DFT results

1. FeTiSr2O6 [P4/mmm]: WC magnetic moment per atom 0.33 μ_B/atom
2. hexagonal manganese(II) telluride, under biaxial strain of -3% in the (0001) plane, other dimensions fixed: DFT-PBE (remark: doubtful) N(E) within ~0.2 eV of EF 0.139 states/eV per atom
3. gold dioxide (AuO2) [R-3m]: r²SCAN+rVV10 atomic volume 12.3 Å3/atom
4. lithium niobite (LiNbO2) [P63/mmc], (11-20) biaxial strain, ε = -2%: DFT-PBEsol strain perpendicular to the (11-20) plane 0.786 %
5. AlBN2 [R3m], -2% biaxial strain in the (0001) plane: DFT-PBEsol (remark: doubtful) hole conductivity effective mass (directional harmonic mean) 0.733 m₀
6. In4Al3P7 [R3m]: PBE+D3(BJ) (remark: doubtful: it includes the strain energy of another functional's geometry) ΔHf -0.37 eV/atom
7. AlTlSe2 [I4/mcm], (100) biaxial strain, ε = +1.5%: DFT-PBEsol lattice parameter c 6.425 Å, density 6.280 g/cm³, average nearest-neighbor distance ⟨dNN⟩ 2.627 Å, shortest Se–neighbor distance in the first coordination shell 2.431 Å, distance from selenium to the furthest atom in its first coordination sphere 2.431 Å, strain perpendicular to the (100) plane -1.094 %; vs observed: unstrained AlTlSe2 (I4/mcm): a = 8.131, c = 6.325 Å
8. Co2EuP2 [I4/mmm]: DFT-PBEsol ΔHf -1.04 eV/atom
9. Zn3HgS2Se2 [Amm2], under biaxial strain of +2% in the (010) plane, other dimensions fixed: PBEsol+D3 calculated bandgap 0.59 eV
10. silicon dioxide (SiO2) [I41/amd]: BKS (force field) relative total energy (P6322 phase taken as zero) -173.5 meV/atom
11. Sc3FeC4 [Immm]: optB86b-vdW magnetic moment per atom 0.05 μ_B/atom
12. cesium silver indium chloride double perovskite, (001) biaxial strain, ε = +3%: DFT-PBEsol energy difference ΔE with respect to the unstrained lattice 6.189 meV/atom, mean biaxial stress (tension positive) 1.009 GPa
13. Pb5Sn2Si [P3m1]: PET-MAD-S 1.6 (machine-learned potential) atomic volume 37.1 Å3/atom
14. SnPtS4 [P2/m], -2.25% biaxial strain in the (001) plane, other dimensions held: HSE06@PBE calculated min. direct gap 1.516 eV
15. In2SeS, two-dimensional (2D) nanosheet, biaxially strained in plane by +1.2%: PET-OMat-S (machine-learned potential) energy difference ΔE with respect to the unstrained lattice 2.049 meV/atom, average in-plane stress (tensile positive) 0.771 N/m
16. ZrTi3O8 [Cm], +1% uniaxial strain along [100]: rigid-ion Morse (force field) atomic volume 12.3 Å3/atom